{"formula": "Mg8Al16O31", "sg": "R3m", "xc": "HSE06", "theoretical band gap [eV]": 3.28}
{"formula": "Mo6NbSe8", "sg": "P1", "xc": "PBEsol", "theoretical band gap [eV]": 0.00}
{"formula": "LuGd3CaSi3O13", "sg": "P63", "xc": "HSE06", "theoretical band gap [eV]": 6.27}
{"formula": "Mg3SiSe", "sg": "R-3m", "xc": "r2SCAN+rVV10", "theoretical band gap [eV]": 0.93}
{"formula": "Ge2S3", "sg": "R-3", "xc": "HSE06", "theoretical band gap [eV]": 2.50}
{"formula": "MgSiO3", "sg": "P-1", "expt.": "MgSiO3 (enstatite, Pbca): band gap 8.8 eV (300 K, normal-incidence specular reflectance)", "xc": "HSE06", "theoretical band gap [eV]": 5.79}
{"formula": "Ti8Si16O47Se", "sg": "P1", "xc": "r2SCANh", "theoretical band gap [eV]": 2.87}
{"formula": "zinc indium sulfide", "sg": "I-4", "expt.": "ZnIn2S4 (hexagonal layered, P63mc): band gap 2.29 eV (powder, UV-Vis diffuse reflectance)", "xc": "HSE06", "theoretical band gap [eV]": 2.66}